Calculated properties

GGA-PBE gives Bi4ZnMgO12 (#6) a calculated E_g of 0.17 eV.
GGA-PBEsol predicts that W5Ge3 (#193) has a cell volume per atom of 15.1 Å^3/atom.
GGA-PBEsol gives NiFeB (#69) a DOS within ~0.2 eV of E_F of 0.800 states/eV per atom, a spin polarization around the Fermi energy of -11.14 % and a max. atomic spin moment m_s of 1.671 μ_B.
HSE predicts that a freestanding sheet of BiSbTe3 has a calculated E_g of 1.18 eV.
r²SCAN gives CsCl-type LiAu a cell volume per atom of 15.1 Å^3/atom.
PET-OMAD-S (machine-learned potential) predicts that L12 AuPd3 ((110) biaxial strain, ε = +1%) (remark: without LO-TO splitting) has an ω_max(Γ) of 207 cm⁻¹.
MACE-MPA-0 (machine-learned potential) gives La4MgP4O (#215) a cell volume per atom of 24.8 Å^3/atom.
HSE06@PBE predicts that ZrHf3Se8 (#12) (remark: doubtful: the gap is so narrow that the bands may be crossed or inverted) has a calculated E_g of 0.08 eV.
GGA-PBE predicts that TaSbO5 (#63) (at 4.5 gigapascals) has an a-axis length of 7.393 Å, a lattice parameter b of 8.987 Å, a lattice parameter c of 7.429 Å, a volumetric mass density of 5.150 g/cm³, an average distance from each atom to its closest neighbor of 1.884 Å and a minimum first-shell coordination distance d_min of Sb of 1.858 Å.
AM05 predicts that W2GeSi3 (#38) (+2% uniaxial deformation along [100]) has a calculated E_g of 0.00 eV.
Tersoff (force field) predicts that ST12 carbon has a cell volume per atom of 5.7 Å^3/atom. As measured, C (Fd-3m) has a volume of 5.67 Å³/atom (293 K, diffraction).
r²SCAN gives Ru3Mo (#194) ((0001) biaxial strain, ε = +1.5%) a DOS within ~0.2 eV of E_F of 0.934 states/eV per atom and a ⟨σ_∥⟩ (tension positive) of 8.579 GPa.
GGA-PBE gives SrSc2SnO6 (R32) (at 12 GPa) a cell volume per atom of 12.2 Å^3/atom.
PBE+U predicts that FeCu2O2F (#164) has a cell volume per atom of 10.9 Å^3/atom.
GGA-PBEsol gives HfZr2GeO8 (I-4) (-0.5% biaxial strain in the (001) plane) a (001) out-of-plane strain of 0.347 %.
GGA-PBEsol gives AgNaCl2 (#123) a cell volume per atom of 20.8 Å^3/atom.
PET-OMAD-S (machine-learned potential) gives HgPtMg2 (#194) a ΔE_f of -0.44 eV/atom.
PET-OMat-S (machine-learned potential) gives RuTiBa2O6 (#123) ((100) biaxial strain, ε = +1%) a cell volume per atom of 13.3 Å^3/atom.
PET-OMat-S (machine-learned potential) predicts that hafnia (HfO2) (#137) ((110) biaxial strain, ε = +1.5%) has a strain energy per atom of 5.876 meV atom⁻¹ and a ⟨σ_∥⟩ (tension positive) of 5.311 GPa.
PET-OMat-S (machine-learned potential) gives Hg3Cd5Te8 (#6) (ordering with Pm symmetry, 54% of pairs unlike) an energy difference ΔE with respect to the Pm arrangement having 33% dissimilar-atom pairs of 1.202 meV atom⁻¹.
r²SCAN+D3(BJ) gives a sheet of Ge2P2Te (-1.2% biaxial strain in its plane) a DOS within ~0.2 eV of E_F of 0.342 states/eV per atom, a strain energy per atom of 3.856 meV atom⁻¹ and an avg. in-plane σ_2D (tension > 0) of -2.314 N/m.
GGA-PBE predicts that a freestanding sheet of bismuth telluride iodide (BiTeI) has an a-axis length of 4.424 Å, an average distance from each atom to its closest neighbor of 3.143 Å, a thickness excluding van der Waals radii of 3.774 Å, a minimum first-shell coordination distance d_min of I of 3.286 Å and a d_max from I to its first coordination shell of 3.286 Å.
HSE06@PBE predicts that Al2HgS4 (#82) (at 2 gigapascals) has a calculated E_g of 3.35 eV.
GGA-PBE predicts that TiZrGeSi3 (#5) ((001) biaxial strain, ε = -2%) has an a-axis length of 4.927 Å, a lattice parameter b of 8.426 Å, a lattice parameter c of 5.083 Å, a volumetric mass density of 5.316 g/cm³, an average distance from each atom to its closest neighbor of 2.625 Å and a minimum first-shell coordination distance d_min of Ti of 2.651 Å.
PET-OMAD-S (machine-learned potential) gives TiWO4 (#65) a lowest Γ-point phonon frequency excluding acoustic modes (imaginary reported as negative) of 75.87 cm⁻¹.
CHGNet 0.3.0 (machine-learned potential) predicts that rocksalt lanthanum monosulfide (#225) has a G_H of 18.56 GPa, a polycrystalline Young's modulus (Hill) of 51.74 GPa, a C11 of 128.8 GPa, a C12 of 57.34 GPa, a C44 of 11.58 GPa and a Poisson's ratio ν_H in the Hill approximation of 0.394.
PET-OMat-S+D3(BJ) (machine-learned potential) gives wurtzite AlN (P63mc) a cell volume per atom of 10.4 Å^3/atom. In experiments on it, the volume is 10.43 Å³/atom (diffraction).
GGA-PBEsol gives Hf5Nb3C8 (P4/mmm) (+1.5% biaxial strain in the (100) plane, other dimensions held) an average distance from each atom to its closest neighbor of 2.267 Å, a minimum first-shell coordination distance d_min of Nb of 2.235 Å and a d_max from Nb to its first coordination shell of 2.290 Å.
HSE06@PBE gives AlGaN2 (#31) a calculated E_g of 4.27 eV.
PET-OMAD-S (machine-learned potential) gives Co3RuSi8 (#166) (at 2.5 gigapascals) a cell volume per atom of 12.9 Å^3/atom.
HSE predicts that Ru4GeSi3 (#4) (remark: doubtful: the step to a band edge, which was taken from another method's bands, may not hold here) has a calculated E_g of 0.59 eV.
PBE+D3(BJ) gives MgBrI (#156) (+1.6% uniaxial deformation along [11-20]) a mean lateral strain ε_lat of -0.393 %.